Simulation summary

DFT-r2SCAN predicts that kesterite AgCuZnSnSe4 (remark: doubtful: the gap is so narrow that the bands may be crossed or inverted) has a theoretical E_g^dir of 0.111 eV. In the lab, AgCuZnSnSe4 (alloy, I-4) shows a band gap of 1.12 eV (film).
PET-MAD-S 1.6 (machine-learned potential) gives SrSF (C2/m) a heat of formation of -2.96 eV/atom.
rev-vdW-DF2 predicts that Cs3Au3P2 (R-3m) (+2.25% uniaxial strain along [11-20]) has a volume per atom of 32.6 Å^3/atom.
DFT-PBEsol predicts that Ta2VSi2 (P4/mbm) (remark: without LO-TO splitting) has a highest-frequency Γ mode without LO–TO splitting of 501 cm^-1.
Hartree-Fock predicts that SrMg2Sb2 (I4/mmm) has a volume per atom of 32.5 Å^3/atom. When SrMg2Sb2 (P-3m1) is measured, the volume is 29.96 Å³/atom (diffraction).
PET-MAD-S 1.6+D3(BJ) (machine-learned potential) gives SbP5 (Cm) a frequency of the lowest Γ-point optical mode (negative values denote imaginary frequencies) of 77.89 cm^-1, an orientation-averaged phonon thermal conductivity at 300 K of 11.28 W/(m K) and a direction-averaged lattice contribution to the thermal conductivity at 300 K with every element isotopically pure of 11.36 W/(m K).
HISS predicts that CaScTaIr2 (I-4m2) has a theoretical VBM–CBM gap of 0.00 eV.
HSE06+BSE predicts that Rb3HCl2 (P-3m1) has an exciton binding energy (lowest direct state) of 1.352 eV, a lowest dipole-allowed exciton energy of 3.458 eV and an index of refraction at 589 nm (excitons included) of 1.775.
DFT-r2SCAN gives Sc3CuIn2Al3 (P-62m) a phonon-induced electrical resistivity parallel to the basal plane at 300 K of 29.77 μΩ-cm, a c-axis resistivity due to electron-phonon scattering at 300 K of 70.03 μΩ-cm, an e-ph coupling constant of 0.337 and a mean free path of electrons at 300 K of 6.199 nm.
MACE-MPA-0 (machine-learned potential) gives RbK2LaCl6 (R3) a single-crystal elastic constant C44 of 4.81 GPa, an isotropic Poisson ratio (VRH) of 0.349, a longitudinal wave speed c_L in a polycrystal of 2.760 km s⁻¹, a transverse wave speed c_T in a polycrystalline solid of 1.331 km s⁻¹ and a Debye temperature Θ_D from the average sound velocity of 133.1 K.
HISS predicts that YAlN2 (P2/m) (on the lattice of ScAlN2) has a theoretical VBM–CBM gap of 1.83 eV.
MACE-MPA-0 (machine-learned potential) predicts that AuCdGaTe3 (Cm) has a frequency of the lowest Γ-point optical mode (negative values denote imaginary frequencies) of 26.60 cm^-1.